1. germanium carbide (GeC) [#194], -2.4% axial strain in the [0001] direction: r2SCAN+rVV10 atomic volume 15.7 A^3/atom
2. PdNiIn₄ [#123]: MS-PBEl density of states N(E) averaged over approximately E_F ± 0.2 eV 0.445 states/eV per atom
3. ordered GaP₀.₂₅As₀.₇₅ [#38]: rev-vdW-DF2 calculated direct band gap 0.553 eV [expt.: GaP0.25As0.75 (alloy, F-43m): band gap 1.72 eV (film, photoluminescence)]
4. UPtSn [F-43m]: DFT (r2SCAN) (remark: doubtful) polycrystalline longitudinal sound velocity 3.727 km/s, polycrystalline shear wave velocity 1.791 km/s, Θ_D (elastic) 205.9 K [expt.: Debye temperature 185 K (MgAgAs type)]
5. SrMgIn₂Ga₂ [#164]: PET-OMat-S (machine-learned potential) B_0 35 GPa
6. KAgPtF₆ [#149]: DFT (r2SCAN) arithmetic mean of the Voigt and Reuss shear moduli 8.48 GPa, VRH-averaged elastic modulus E 22.95 GPa, elastic constant C11 55.63 GPa, elastic constant C12 42.10 GPa, elastic constant C13 19.72 GPa
7. C₆H₆In₂Cl₂Se₄ [#2], pressurized to 1 GPa: r2SCAN+D3(BJ) calculated direct band gap 3.379 eV
8. Ti2InN [R-3m]: DFT (r2SCAN) elastic constant C13 107.2 GPa, elastic constant C33 258.9 GPa, elastic constant C44 79.16 GPa, VRH Poisson's ratio 0.260, polycrystalline longitudinal sound velocity 6.276 km/s, polycrystalline shear wave velocity 3.576 km/s
9. Zr₄NiGa [#124], pressurized to 12 GPa: DFT (PBEsol) atomic volume 17.2 A^3/atom
10. Sr2SiO4 [I4/mmm]: DD-RSH-CAM calculated bandgap 7.40 eV
11. Cu₃TeSe₃Br [#160]: hybrid DFT (HSE06) calculated bandgap 1.32 eV
12. TaW₂CN₂ [#156]: MS2 (remark: doubtful: it includes the strain energy of another functional's geometry) E_f -0.40 eV/atom
13. Cu₃AsS₄ [#121], biaxially strained by -2.4% in the (100) plane: PET-OMAD-S (machine-learned potential) atomic volume 17.5 A^3/atom [expt.: unstrained Cu3AsS4 (Pmn21): volume 18.37 Å³/atom (diffraction)]
14. Mg₂LuSbO₆ [#146]: BEEF-vdW E_f -2.58 eV/atom
15. BaHfPd2Sb2 [P-3m1]: DFT (r2SCAN) ρ 8.650 g/cm^3, mean distance to the closest neighbouring atom 2.880 Å, length of lattice vector a 4.550 Å, cell length c 8.268 Å, mean bond length between the Hf site and its 12 nearest neighbours 3.023 Å
16. disodium dimolybdate (Na₂Mo₂O₇) [#2]: PBE0-1/3 atomic volume 14.3 A^3/atom
17. CsScH₂P₂O₈ [#14]: HSEsol+SOC calculated bandgap 7.09 eV
18. CSe2 [P42/mnm]: optB86b-vdW atomic volume 29.7 A^3/atom
19. Mn₅Te₄ [#87], moments aligned ferromagnetically: DFT (r2SCAN) E_f -0.37 eV/atom
20. C₇H₉NO₂S [#1], pressurized to 3 GPa: HSE06+D3 electron band mass 1.66 m₀
21. CoPtPd₂Si₅ [#156]: hybrid DFT (HSE06) density of states N(E) averaged over approximately E_F ± 0.2 eV 0.285 states/eV per atom
22. RbMgCrCl₆ [#149], at the lattice parameters of RbMgCrBr₆: DFT (PBEsol) highest spin magnetic moment among all atomic sites 2.858 Bohr magnetons
23. Ge₂Sn₂S₃Te [#8]: DFT (PBEsol) calculated direct band gap 0.292 eV
24. FeO2I [C2/m]: DFT (PBEsol) density of states N(E) averaged over approximately E_F ± 0.4 eV 0.789 states/eV per atom, highest spin magnetic moment among all atomic sites 3.630 Bohr magnetons
25. Sr₄Pd₂Au [#166], R-3m site ordering, fraction of unlike pairs = 50%: DFT (r2SCAN) atomic volume 30.3 A^3/atom
26. MgZrF6 [P4/mmm], P4/mmm order with 67% unlike pairs: r2SCAN+SOC calculated bandgap 5.05 eV
27. NbV₄Rh₅ [#123], +1.2% axial strain in the [100] direction: DFT (PBEsol) density of states N(E) averaged over approximately E_F ± 0.2 eV 1.090 states/eV per atom, total energy per atom referenced to zero strain 2.100 meV atom⁻¹, longitudinal stress in uniaxial tension (+) or compression (−) 3.962 GPa
28. LaGeTaO₆ [#102]: SevenNet-0 (machine-learned potential) elastic constant C44 23.40 GPa, VRH Poisson's ratio 0.354, polycrystalline longitudinal sound velocity 5.723 km/s, polycrystalline shear wave velocity 2.719 km/s, Θ_D (elastic) 388.1 K
29. NbIr₂Co [#123]: DFT-LDA (remark: doubtful: it includes the strain energy of another functional's geometry) E_f -0.50 eV/atom
30. Lu₃ZrRu₄ [#12]: BLYP (remark: doubtful: it includes the strain energy of another functional's geometry) E_f -0.58 eV/atom
31. SiSSe [#14], +2% axial strain along [001] at fixed cross-section: r2SCAN+D3(BJ) E_onset (α = 10 μm⁻¹) 3.795 eV, optical reflectivity at a wavelength of 589 nm 17.66 %, refractive index at a wavelength of 589 nm 2.450, optical extinction coefficient at a wavelength of 589 nm 0.000, refractive index at a wavelength of 193 nm 2.469, optical extinction coefficient at a wavelength of 193 nm 1.541
32. NbPdSi [Pnma], +1.2% biaxial strain in the (010) plane: PET-OMAD-S (machine-learned potential) atomic volume 14.9 A^3/atom